PET-OMAD-S (machine-learned potential) run on Ba3Al2Si2 [Immm], +1% biaxial strain in the (010) plane finished: mean atomic volume = 30.6 Å3/atom [measured: unstrained Ba3Al2Si2 (Immm): volume 29.86 Å³/atom (diffraction)]
GGA-PBE run on monoclinic TaSbO5 [P2/m], biaxially strained by +2.4% in the (001) plane finished: distance from O to its farthest first-shell neighbor = 2.229 Å, (001) out-of-plane strain = -1.983 %
DFT-LDA run on trigonal GaInAs2 [P3m1], biaxially strained by +1.5% in the (11-20) plane finished: mean atomic volume = 25.2 Å3/atom
rigid-ion Morse (force field) run on monoclinic Ti3SrBa2O9 [Pm] (remark: doubtful) finished: isotropic shear modulus μ (Hill approximation) = 89.53 GPa, aggregate Young's modulus Y (VRH) = 227.3 GPa, νH = 0.270, vL (polycrystal) = 7.043 km/s, shear sound speed (polycrystalline) = 3.956 km/s, θD from elastic constants = 563.6 K
PET-MAD-S 1.6 (machine-learned potential) run on B1 scandium nitride finished: bulk elastic modulus = 203 GPa [measured: bulk modulus 221 GPa (powder, synchrotron XRD in a diamond anvil cell to 53.9 GPa)]
PBEsol0 run on orthorhombic silicon disulfide [Ibam] finished: calculated Eg = 4.39 eV
RPBE run on Li2GaAlO4 [C2/m] finished: calculated smallest direct gap = 4.489 eV
WC run on hexagonal ReSn3S8 [P-6m2], constrained to the Mo3ReS8 lattice finished: N(E) within ~0.4 eV of EF = 0.593 states/eV per atom